DFT results

In the lab, unstrained Sc2GeO5 (C2/c) shows a volume of 12.69 Å³/atom (diffraction). At the DFT-PBEsol level, monoclinic Sc2GeO5 in C2/c ([010] axis strained uniaxially by -2%) shows a mean atomic volume of 12.5 Å³/atom. According to DFT (r2SCAN), trigonal Mg3Zn3S2Se4 in P3m1 (under an applied pressure of 4 GPa) has a mean atomic volume of 21.9 Å³/atom. At the DFT-PBEsol level, tetragonal SrAg4 in I4/mmm (-0.8% isotropic strain within the (100) plane) shows a mean atomic volume of 22.3 Å³/atom. According to r²SCAN+D3(BJ), trigonal ordered Ga0.75Al0.25Te0.25Se0.75 in P3m1 (under an applied pressure of 4 GPa) has a mean atomic volume of 23.6 Å³/atom. According to PET-MAD-S 1.6 (machine-learned potential), rhombohedral HgZn6Te7 in R3m has a mean atomic volume of 29.5 Å³/atom. At the DFT (r2SCAN) level, monoclinic BaAgNiAl5 in C2/m shows a mean atomic volume of 19.4 Å³/atom. According to MEAM (force field), Fe2Co in Cmcm has a mean atomic volume of 11.6 Å³/atom. According to DFT-PBEsol, tetragonal MgGa2Te4 in P-42m has a mean atomic volume of 31.4 Å³/atom. At the DFT-PBEsol level, Mg2RhAu3Zn10 in Cm shows a mean atomic volume of 15.4 Å³/atom. At the SevenNet-0 (machine-learned potential) level, monoclinic Mo2WIr3AlGe2 in Pm shows a mean atomic volume of 15.5 Å³/atom. According to DFT-PBEsol, monoclinic CaSnCd2O4 in Pm has a mean atomic volume of 16.6 Å³/atom. At the DFT-PBEsol level, tetragonal Pd6SbTe2 in I4mm (-0.5% isotropic strain within the (001) plane) shows a mean atomic volume of 18.5 Å³/atom. At the r²SCAN+rVV10 level, orthorhombic V3Cu in Cmmm shows a mean atomic volume of 12.7 Å³/atom. In experiments on unstrained Pt3Sn (Pm-3m), the volume is 16.00 Å³/atom (diffraction). According to HSE12s, Cu3Au-type Pt3Sn ([111] axis strained uniaxially by +1%) has a mean atomic volume of 16.1 Å³/atom. At the DFT-PBEsol level, LaY2Co2B2O3 in I4/mmm (+1% biaxial strain in the (001) plane) shows a mean atomic volume of 12.4 Å³/atom. At the MACE-MPA-0 (machine-learned potential) level, Hf4ZrFe5 in P4/mmm shows a mean atomic volume of 15.5 Å³/atom. Experimentally, unstrained BN (P63/mmc) has a volume of 9.04 Å³/atom (diffraction). At the r²SCAN+rVV10 level, h-BN in P63/mmc (-1.2% uniaxial strain along [1-100]) shows a mean atomic volume of 8.8 Å³/atom. At the PET-OMAD-S (machine-learned potential) level, Ru3Ir in P3m1 shows a mean atomic volume of 13.5 Å³/atom. Experimentally, C20H14N2O8 (P-1) at ambient pressure has a volume of 9.84 Å³/atom (296 K, diffraction). According to HSE06+D3(BJ), triclinic C20H14N2O8 in P-1 (under an applied pressure of 4 GPa) has a mean atomic volume of 8.2 Å³/atom. According to DFT (LDA), cubic TaW2 in Fd-3m has a mean atomic volume of 16.6 Å³/atom. According to DFT-PBEsol, Ti3HfCN3 in P4/mmm has a mean atomic volume of 10.1 Å³/atom. According to DFT (r2SCAN), V3Cr4 in R-3 (at 2.5 GPa) has a mean atomic volume of 11.9 Å³/atom. According to DFT (r2SCAN), orthorhombic Ti3Nb3Pt2 in Pmm2 has a mean atomic volume of 16.6 Å³/atom. According to DFT-PBEsol, monoclinic Ag2NiCu2Al5 in Cm has a mean atomic volume of 14.8 Å³/atom.